{"compound": "Bi2SSe2", "space_group": "C2/m, monoclinic", "method": "MS1", "theoretical electronic band gap [eV]": 0.51}
{"compound": "IrIn3", "space_group": "Pnma, orthorhombic", "system": "(100) slab, thickness t = 3.7 Å", "method": "HSEsol", "theoretical electronic band gap [eV]": 0.00, "measured": "bulk IrIn3 (P42/mnm): band gap 0 eV (metallic, no gap)"}